First-principles data

[DFT-r2SCAN] AuFe8 [Immm, No. 71], no spin (remark: doubtful: the cells may differ in a second way, such as a distortion that only some of them made, so their differences needn't come from the stated change): average DOS within approximately ±0.4 eV of the Fermi level = 1.469 states/eV per atom
[OFR2] VCrGaC [P63mc]: average DOS within approximately ±0.4 eV of the Fermi level = 0.755 states/eV per atom
[optPBE-vdW] Co2Ag2In3Sb3 [P3m1, No. 156]: average DOS within approximately ±0.2 eV of the Fermi level = 0.589 states/eV per atom
[SevenNet-0 (machine-learned potential)] FeAl2V [Cccm, No. 66] (remark: doubtful: it relaxed to a cell whose proportions differ from the given one's by over 8%): bulk modulus B = 151 GPa
[DFT-r2SCAN] WCaS4 [P2/c, No. 13]: conduction-band effective mass = 1.11 m_e
[DFT-HSE06] HfZrB4 [P6/mmm], -1% biaxial strain in the (10-10) plane: average volume per atom = 9.8 Å3/atom
[revTPSS] ZnO (zinc(II) oxide) [Pm-3m, No. 221]: average volume per atom = 9.3 Å3/atom [lab value: ZnO (P63mc): volume = 11.90 Å³/atom (293 K, diffraction)]
[HSEsol] SiS2 (silicon disulfide) [I4/mcm, No. 140], on the lattice of SiSe2: theoretical lowest direct bandgap = 4.340 eV, hole eff. mass (directional harmonic avg.) = 2.182 m_e
[MACE-MPA-0 (machine-learned potential)] ULi4O5 [I4/m, No. 87], +0.75% biaxial strain in the (001) plane (remark: without LO-TO splitting): highest optical phonon frequency at Γ = 694 cm^-1
[DFT-r2SCAN] YTiZr6 [P-6m2]: mass per unit volume = 6.025 g/cm^3, mean nearest-neighbour distance = 3.170 Å, lattice parameter a = 6.519 Å, unit-cell edge length c = 5.123 Å, ⟨d_NN⟩ (Y site, 12-fold coordination) = 3.233 Å
[DFT-r2SCAN] Sn6Ru5Co [C2/m, No. 12]: average DOS within approximately ±0.4 eV of the Fermi level = 0.634 states/eV per atom, electron spin polarization in an energy window around E_F = -33.34 %, maximum local spin moment = 1.912 μB
[r2SCAN+D3(BJ)] Sn4ZrS4Se6 [P3m1, No. 156]: formation energy per atom = -0.73 eV per atom
[DFT-HSE06] Cd4SrBaO6 [C2/m, No. 12], on the lattice of BaSrCa4O6: theoretical E_g = 2.10 eV
[WC] CoIr2Zr [P4/mmm, No. 123], -2.4% biaxial strain in the (100) plane (remark: doubtful: the average over energy may be far from the value at the Fermi level itself, and can even change the other way): average DOS within approximately ±0.2 eV of the Fermi level = 0.895 states/eV per atom
[DFT-r2SCAN] NbV5Ta [P-1, No. 2], at 20 GPa: lattice parameter a = 5.207 Å, unit-cell parameter b = 6.646 Å, unit-cell edge length c = 6.712 Å, mass per unit volume = 9.335 g/cm^3, mean nearest-neighbour distance = 2.481 Å, minimum first-shell coordination distance d_min of V = 2.420 Å
[EAM (force field)] TaTi4W5 [P4/mmm]: bulk modulus B = 230 GPa
[DFT-HSE06] ScInLi2SSe3 [P1, No. 1], on the lattice of Li2InAlSSe3 (remark: doubtful): hole eff. mass (directional harmonic avg.) = 0.933 m_e
[WC] Hf2TiWAlN5 [Imm2, No. 44], +1% uniaxial strain along [010]: average DOS within approximately ±0.2 eV of the Fermi level = 0.371 states/eV per atom
[MACE-MPA-0 (machine-learned potential)] Al2Rh4FeHg [P4/mmm, No. 123]: Voigt–Reuss–Hill shear modulus = 63.99 GPa, Hill-averaged Young's modulus = 172.4 GPa, elastic constant C11 = 281.4 GPa, elastic constant C12 = 119.6 GPa, elastic constant C13 = 168.0 GPa, elastic constant C33 = 219.6 GPa
[MACE-MPA-0 (machine-learned potential)] MoWTaN3 [R3, No. 146], -0.75% uniaxial strain along [0001]: strain energy E_s = 1.214 meV atom⁻¹, stress along the uniaxial loading direction (positive for tension) = -5.035 GPa
[DFT-PBEsol] Ga3In2As3Sb2 [R3m, No. 160]: formation energy per atom = -0.15 eV per atom
[HSE06+D3] Ga2Te5 (digallium pentatelluride) [Cmc2_1, No. 36]: theoretical E_g = 1.30 eV [lab value: Ga2Te5 (I4/m): smallest direct gap = 1.36 eV (film, optical absorption corrected for scattering)]
[HSE06+D3(BJ)] C8H8I4 [P2_1/c, No. 14], +2% uniaxial strain along [010]: theoretical E_g = 3.49 eV
[r2SCAN+rVV10] CrW2Se4Te2 [P3m1, No. 156]: lattice parameter a = 3.351 Å, unit-cell edge length c = 20.78 Å, mass per unit volume = 8.139 g/cm^3, mean nearest-neighbour distance = 2.560 Å, minimum first-shell coordination distance d_min of Cr = 2.594 Å, maximum first-shell Cr–neighbour separation r_max = 2.594 Å
[PET-OMat-S (machine-learned potential)] Sn2PdLu [P4/nmm, No. 129]: bulk modulus B = 67 GPa
[r2SCAN+D3(BJ)] Sn3Hf2Te10 [P-3m1, No. 164], -2% biaxial strain in the (0001) plane: lattice parameter a = 3.970 Å, unit-cell edge length c = 34.30 Å, mass per unit volume = 7.054 g/cm^3, mean nearest-neighbour distance = 2.900 Å, minimum first-shell coordination distance d_min of Sn = 2.911 Å, maximum first-shell Sn–neighbour separation r_max = 2.916 Å
[MACE-MPA-0 (machine-learned potential)] HfGeO4 (hafnium germanate) [Cmmm, No. 65]: average volume per atom = 11.2 Å3/atom [lab value: HfGeO4 (I41/a): volume = 10.34 Å³/atom (diffraction)]
[DFT-PBEsol] Ni5CoO8 [F-43m, No. 216], +2% biaxial strain in the (111) plane, other dimensions held (remark: doubtful): average DOS within approximately ±0.4 eV of the Fermi level = 0.758 states/eV per atom, maximum local spin moment = 0.574 μB, strain energy E_s = 60.17 meV atom⁻¹, electron spin polarization in an energy window around E_F = -81.04 %
[AM05] Pb2CdS2Se [C2/m]: conduction-band effective mass = 0.18 m_e
[DFT-PBEsol] BaRhSO6 [P312], +2.25% shear strain between [0001] and [11-20]: magnetic moment = 0.11 μB/atom
[DFT-PBEsol] scotlandite (lead(II) sulfite): conduction-band effective mass = 0.68 m_e
[r2SCAN+D3(BJ)-ATM] C4H10N2O4 [P2_12_12_1, No. 19], -1% biaxial strain in the (001) plane: hole eff. mass (directional harmonic avg.) = 4.189 m_e, strain energy E_s = 0.214 meV atom⁻¹, half-trace of the in-plane stress tensor (compression negative) = -0.437 GPa